Within SOGGA11, Ni3 O8 Ru1 Sr1 (R-3m, No. 166) (remark: doubtful: it includes the strain energy of another functional's geometry) is found to have an enthalpy of formation of -0.89 eV per atom. Within MACE-MPA-0 (machine-learned potential), Cd4 O5 Sn1 (I4/mmm, No. 139) is found to have an enthalpy of formation of -1.12 eV per atom. Within DFT-LDA, Al6 B1 N8 Sc1 (P3m1, No. 156) (remark: doubtful: it includes the strain energy of another functional's geometry) is found to have an enthalpy of formation of -1.61 eV per atom. Ge2 Mg1 Pt4 Sc1 (Amm2, No. 38) was studied in PET-OMAD-S (machine-learned potential), where its enthalpy of formation equals -0.81 eV per atom. Within DFT (PBEsol), Ag3 Cu1 Pt4 (P3m1, No. 156) is found to have an enthalpy of formation of 0.03 eV per atom. Au1 H2 Rb1 S2 (Pm, No. 6) was studied in DFT (r2SCAN), where its enthalpy of formation equals -0.43 eV per atom. Within PET-OMat-S (machine-learned potential), Ca1 Na1 Sn1 Tl1 (F-43m, No. 216) is found to have an enthalpy of formation of -0.38 eV per atom. C1 Cr3 P1 (Cmcm, No. 63) was studied in DFT (PBEsol), where its enthalpy of formation equals -0.33 eV per atom. Within DFT (r2SCAN), Ag1 Pt2 (Cmmm, No. 65) is found to have an enthalpy of formation of 0.03 eV per atom. Within OFR2, Nb2VPt (P42/mmc) (spins ferromagnetic) (remark: doubtful) is found to have an enthalpy of formation of -0.39 eV per atom. Within LAK, Ni1 Ru2 Sn1 (P4/mmm, No. 123) (remark: doubtful: it includes the strain energy of another functional's geometry) is found to have an enthalpy of formation of 0.13 eV per atom. Within r2SCAN+SOC, Pd2 Sb1 Sc1 (Fm-3m, No. 225) is found to have an enthalpy of formation of -0.85 eV per atom. Co5 In2 Ni1 (R3m, No. 160) was studied in DFT (r2SCAN), where its enthalpy of formation equals 0.37 eV per atom. Ca1 La1 N1 (P4/nmm, No. 129) was studied in SevenNet-0 (machine-learned potential) (remark: doubtful: it relaxed to a cell whose proportions differ from the given one's by over 8%), where its enthalpy of formation equals -0.74 eV per atom. eta-AuSn4 (Ccce, No. 68) was studied in DFT-LDA, where its enthalpy of formation equals -0.13 eV per atom. In experiments on AuSn4 (phase not stated), the formation enthalpy is -9.25 kcal/mol (298.15 K). Al1 Sc5 Sn1 Zr1 (Amm2, No. 38) was studied in N12 (remark: doubtful: it includes the strain energy of another functional's geometry), where its enthalpy of formation equals -0.35 eV per atom. Within DFT (PBEsol), SrCa2Ga4O9 (R32) is found to have an enthalpy of formation of -2.30 eV per atom. Ge1 Te1 Zn1 (P3m1, No. 156) was studied in MS-PBEl (remark: doubtful: it includes the strain energy of another functional's geometry), where its enthalpy of formation equals 0.08 eV per atom. Ga2 Ru1 (P4/mmm, No. 123) was studied in r2SCAN+SOC, where its enthalpy of formation equals -0.35 eV per atom. In the lab, Ga2 Ru1 (Fddd) shows a formation enthalpy of -0.4249 eV/atom (powder, high-temperature direct synthesis calorimetry). F2 Ge1 O3 S2 (P3121, No. 152) was studied in r2SCAN+D3(BJ), where its enthalpy of formation equals -1.24 eV per atom. Within mBEEF, Pt10FeNi (P2/m) (remark: not the ground state; doubtful: it includes the strain energy of another functional's geometry) is found to have an enthalpy of formation of -0.09 eV per atom. Ba3Co2O6 (I4/mmm) was studied in DFT (r2SCAN), where its enthalpy of formation equals -2.17 eV per atom. Within BLYP+D3(BJ), Zn5S2SeTe2 (Cm) is found to have an enthalpy of formation of -0.67 eV per atom. Within DFT-LDA, ZnRhF6 (P-3) (remark: doubtful: it includes the strain energy of another functional's geometry) is found to have an enthalpy of formation of -2.05 eV per atom.